First-principles data

| Formula | Symmetry | Case | lab value | Theory | Volume [Å³ per atom] |
|---|---|---|---|---|---|
| LiLuIn | P-62m, #189 | - | - | r²SCAN | 23 |
| Bi2Cu2O5Br | P4/mmm | - | - | r2SCAN+rVV10 | 15 |
| tetradymite-type Sb2Te2Se | - | - | volume 30.32 Å³/atom (302 K, diffraction) | rev-vdW-DF2 | 31 |
| NdRhAs | I41md, #109 | - | - | r²SCAN | 21 |
| CsVO2 | I-42d | - | - | r2SCAN+rVV10 | 18 |
| Co2Ni3Zn5 | P4/mmm, #123 | - | - | r²SCAN | 12 |
| Pd5SnP | P4/mmm, #123 | - | - | r²SCAN | 16 |
| Na2Al2Sb2O7 | P321, #150 | - | - | GGA-PBE | 16 |
| PbZn2SnO6 | R3, #146 | - | - | r2SCAN+rVV10 | 12 |
| rutile HfO2 | P42/mnm | no spin | HfO2 (P21/c): volume 11.53 Å³/atom (diffraction) | GGA-PBE | 13 |
| Na2ReBr6 | Fm-3m | - | - | r2SCAN+rVV10 | 29 |
| CsBa2Br5 | I4/mcm, #140 | - | CsBa2Br5 (P21/c): volume 37.36 Å³/atom (diffraction) | r2SCAN+rVV10 | 37 |
| Fe3Co3Si2 | P-4m2, #115 | - | - | r2SCAN+rVV10 | 11 |
| Nb5Te4 | I4/m | - | volume 21.63 Å³/atom (diffraction) | r2SCAN+rVV10 | 22 |
| Heusler Co2ZrSn | - | - | volume 15.13 Å³/atom (diffraction) | GGA-PBE | 16 |
| Ag2SeO4 | Fddd, #70 | - | volume 14.60 Å³/atom (diffraction) | HSE | 15 |